Calculations on RbSrCO₃F [P-6m2] with r2SCAN yield a B_0 of 50 GPa. With r2SCAN, we obtain for UNiGa5 [P4/mmm] a B_0 of 102 GPa. With r2SCAN, we obtain for CuS₂O₇ [P-1] a B_0 of 38 GPa. Experiment gives CuCaO2 (P4/mmm) a bulk modulus of 96 GPa. Calculations on CuCaO₂ [Cmcm] with r2SCAN yield a B_0 of 116 GPa. Calculations on In₃YSe₄ [R-3m] with r²SCAN+rVV10 yield a B_0 of 45 GPa. With r2SCAN, we obtain for NbZr [P4/nmm] a B_0 of 117 GPa. Calculations on Pd2Zn3Al [C2/c] with r2SCAN yield a B_0 of 143 GPa. With r2SCAN, we obtain for Au₂RhSc [I4/mmm] a B_0 of 164 GPa. With r2SCAN, we obtain for Y2Pt2Ag [P4/mbm] a B_0 of 106 GPa. Calculations on MoTmO₄F [P2₁/c] with r2SCAN yield a B_0 of 100 GPa. With r²SCAN+rVV10, we obtain for C₂₄H₂₄N₂O₈ [P-1] a B_0 of 11 GPa. With r²SCAN+rVV10, we obtain for Rb4Ge(P2S6)2 [C2/c] a B_0 of 15 GPa. With r2SCAN, we obtain for GaIr₇ [Fm-3m] a B_0 of 342 GPa. Calculations on NiYC₂ [Amm2] with r2SCAN yield a B_0 of 166 GPa. With r2SCAN, we obtain for Ni₁₂Ca₂As₇ [P-6] a B_0 of 143 GPa. With r2SCAN, we obtain for La2NiRh2 [Immm] a B_0 of 100 GPa. With r2SCAN, we obtain for SrMg11Ni [C2/m] a B_0 of 40 GPa. With r2SCAN, we obtain for CdHo₂Ge₂ [P4/mbm] a B_0 of 84 GPa. Calculations on Co6NiRh [P-6m2] with r2SCAN yield a B_0 of 228 GPa. Calculations on Cu₂Sc₃Ge₄ [C2/m] with r2SCAN yield a B_0 of 104 GPa. Calculations on Ga₂IrRuY [I-4m2] with r2SCAN yield a B_0 of 137 GPa. With r2SCAN, we obtain for LaYPdAg [Amm2] a B_0 of 68 GPa. With r²SCAN+rVV10, we obtain for HgAg₂SiTe₃Se [Cm] a B_0 of 38 GPa. Calculations on Mg7Au2Sn [I4/mmm] with r2SCAN yield a B_0 of 56 GPa. With r2SCAN, we obtain for Ga₆Fe₆Zr [Immm] a B_0 of 137 GPa. With r2SCAN, we obtain for SnAuGd [P6₃mc] a B_0 of 84 GPa. With r2SCAN, we obtain for titanium digermanide (TiGe₂) [P6₂22] a B_0 of 125 GPa. Calculations on BaCuGa2 [R-3m] with r2SCAN yield a B_0 of 52 GPa. Calculations on ordered TiGa₀.₅Al₀.₅ [P4/mmm] with r2SCAN yield a B_0 of 125 GPa. Calculations on CaTi4S8 [C2/m] with r2SCAN yield a B_0 of 48 GPa. Calculations on MgTiIn2 [P4/mmm] with r2SCAN yield a B_0 of 72 GPa. With r2SCAN, we obtain for ZnCu₂Pt [I-4m2] a B_0 of 178 GPa.